Calculated properties

[r2SCAN meta-GGA] tetragonal K₄TeO₅ (I4): ΔH_f = -1.60 eV per atom
[r2SCAN meta-GGA] tetragonal AgCu₂SbSe₄ (I4̄2m), (110) surface plane: γ_surf = 0.30 J/m²
[r2SCAN+rVV10] monoclinic Rb₂N₂Cl (C2/m), (111) surface plane: E_vac − E_F = 1.49 eV
[r2SCAN meta-GGA] monoclinic Cd₃O₂S (Cc): ΔH_f = -1.02 eV per atom
[r2SCAN meta-GGA] Ca2Ni7 (R-3m): cell volume per atom = 13.9 Å³/atom
[Boltzmann equation in r2SCAN] cubic MgS (F4̄3m): relative coherence contribution to the lattice thermal conductivity at room temperature (r2SCAN) = 0.41 %, r2SCAN Boltzmann-transport lattice thermal conductivity anisotropy (highest/lowest direction) at room temperature = 1.00, lattice contribution to the thermal conductivity along the least conducting axis at room temperature, calculated by solving the BTE with the r²SCAN functional = 43.29 W/(m·K), mean phonon Γ/ω (r2SCAN, 300 K) = 0.6 %, isotropic average of the lattice thermal conductivity tensor at room temperature (Boltzmann transport, r2SCAN meta-GGA) = 43.29 W/(m·K)
[AMSET without the carriers' screening of phonons (r2SCAN's bands fitted to HSE06's, with spin-orbit coupling)] tetragonal RbLaS₄ (P4/nbm), temperature: 900, bands: hse06, carriers: holes, doping: 19: hole mobility at 900 K (AMSET) = 5 cm2/V·s, AMSET hole mobility along the second-best axis at 900 K = 8 cm2/V·s, fraction of hole scattering due to polar phonons in the pure crystal at 900 K = 97 %, hole POP scattering rate at 900 K (undoped crystal) = 484.9 per ps, AMSET carrier mobility at a p-type doping level of 10¹⁹ cm⁻³ and T = 900 K = 5 cm2/V·s, AMSET-predicted p-type electrical conductivity at a carrier density of 10¹⁹ cm⁻³ and T = 900 K = 8 S/cm
[r2SCAN+U] corundum-type Ga₂O₃: cell volume per atom = 9.6 Å³/atom; vs measured: Ga2O3 (C2/m): volume 10.44 Å³/atom (273 K, diffraction)
[r2SCAN meta-GGA] spinel MgCo₂O₄: magnetic moment per atom = 0.00 Bohr magnetons per atom
[Boltzmann equation in the hybrid HSE06] tetragonal Li₃PaO₄ (I4/mmm), temperature: 50: direction-averaged lattice thermal conductivity κ_lat at 50 K from the HSE06 phonon BTE = 6.00 W/(m·K), lowest directional lattice thermal conductivity at 50 K from the Boltzmann transport equation with HSE06 = 3.11 W/(m·K), ratio of maximum to minimum directional lattice thermal conductivity at 50 K from the Boltzmann transport equation with HSE06 = 2.39, mean ratio of phonon linewidth to phonon frequency at 50 K from the Boltzmann equation with HSE06 force constants = 4.26 %, proportion of lattice thermal conductivity due to interband phonon tunnelling at 50 K (Boltzmann transport, HSE06) = 1.08 %
[Boltzmann equation in r2SCAN] rhombohedral Sc₃AlO₆ (R3̄): off-diagonal fraction κ_OD/κ_L at room temperature (BTE, r2SCAN) = 4.52 %, r2SCAN Boltzmann-transport lattice thermal conductivity anisotropy (highest/lowest direction) at room temperature = 1.15, lattice thermal conductivity along the least conductive direction at room temperature (r2SCAN) = 15.67 W/(m·K), average phonon linewidth-to-frequency ratio at room temperature from the Boltzmann transport equation with r2SCAN = 1.13 %, isotropic average of the lattice thermal conductivity tensor at room temperature (Boltzmann transport, r2SCAN meta-GGA) = 17.20 W/(m·K)
[r2SCAN+rVV10] GaAlSb2 (R3m): largest longitudinal-mode acousto-optic figure of merit = 104.62 10⁻¹⁵ s³/kg, maximum Brillouin figure of merit n⁷p²/(ρv) = 2389 10⁻⁹ m² s/kg, dn_avg/dP = -35.98 10⁻³ per GPa, highest photoelastic stress coefficient = 27.05 per TPa
[r2SCAN meta-GGA] orthorhombic CaIrSn₂ (Cmcm): TD-DFT optical penetration depth δ_p at λ = 30.4 nm = 15.5 nm, TD-DFT optical penetration depth δ_p at λ = 58.4 nm = 30.5 nm, TDDFT reflectance at 30.4 nm = 0.94 %, TDDFT reflectance at 58.4 nm = 1.1 %
[HSE06, on the structure from r2SCAN, of the electrons alone, at long wavelengths] perovskite GdInO₃: birefringence Δn = 0.044, optical refractive index = 2.038
[r2SCAN+rVV10] B1 LaTe: degree of current spin polarization (negative when minority-spin dominated) = 0.00 %, root mean square Fermi velocity = 6.81 10⁵ m/s, min. plasma freq. over all directions = 5.08 eV, resistivity × mean free path (ρλ) = 14.0 10⁻¹⁶ Ω m², ρλ figure of merit along the optimum axis = 14.0 10⁻¹⁶ Ω m², ρ_0λ along the worst transport axis = 14.0 10⁻¹⁶ Ω m²
[r2SCAN meta-GGA] ν-DyBO3 (P-1): largest eigenvalue of κ_lat (r2SCAN, phonon BTE, T = 300 K) = 4.17 W/(m·K)
[r2SCAN meta-GGA] cubic SnS₂ (Fd3̄m): theoretical density = 4.27 g/cc, E_compound − E_competing phases = -79 meV per atom, cohesive energy of the solid = 3.54 eV per atom; vs measured: SnS2 (P-3m1): cohesive energy 3.49 eV per atom (heats of formation); SnS2 (hexagonal, P-3m1): density 4.5 g/cm³
[r2SCAN+rVV10] LuBeGe (P-6m2): cell volume per atom = 16.6 Å³/atom
[HSE06 hybrid DFT] K2PdC2 (P-3m1): theoretical min. direct gap = 2.31 eV, theoretical density = 2.86 g/cc, E_compound − E_competing phases = -5 meV per atom; vs measured: smallest direct gap 2.55 eV (powder, diffuse reflectance)
[r2SCAN, harmonic] Ba5SiI4 (I4/m): min. optical phonon freq. at Γ (DFT-r2SCAN, neg. if imag.) = 38 cm⁻¹, r2SCAN frequency of the highest-lying Γ phonon before the LO-TO correction = 213 cm⁻¹, minimum r2SCAN phonon frequency at cell-doubling zone-boundary points (negative if imaginary) = 19 cm⁻¹, largest imaginary phonon frequency (r2SCAN, given as negative, 0 if none) = 0 cm⁻¹, maximum phonon energy ħω_max (r²SCAN) = 214 cm⁻¹, r2SCAN phonon frequency averaged over all modes = 83 cm⁻¹
[r2SCAN meta-GGA] tetragonal Ba₂RuO₅ (I4mm): κ_ph,a (300 K, r2SCAN BTE) = 1.79 W/(m·K), lattice contribution to the thermal conductivity along b at room temperature (Boltzmann transport, r2SCAN meta-GGA) = 1.79 W/(m·K), lattice contribution to the c-axis thermal conductivity at room temperature from Boltzmann transport theory at the r2SCAN level = 2.17 W/(m·K), Λ at κ_cum/κ_L = 0.5 (r2SCAN phonon BTE, 300 K) = 12.2 nm, isotopically pure average lattice thermal conductivity at room temperature (r2SCAN, BTE) = 1.93 W/(m·K), four-phonon (4ph) share of scattering among the phonons responsible for heat transport at room temperature from the Peierls–Boltzmann equation in r2SCAN = 9.8 %
[r2SCAN meta-GGA] trigonal Sn₃Te₂Se (P3̄m1), (213̄2) surface plane (remark: perhaps lowered by a distortion): γ_surf = 0.19 J/m²
[DD-r2SCANH with spin-orbit coupling] Ca2InSbN4 (Pmn21): theoretical electronic band gap = 2.35 eV
[r2SCAN meta-GGA] orthorhombic SrPdCu (Pnma): ΔH_f = -0.35 eV per atom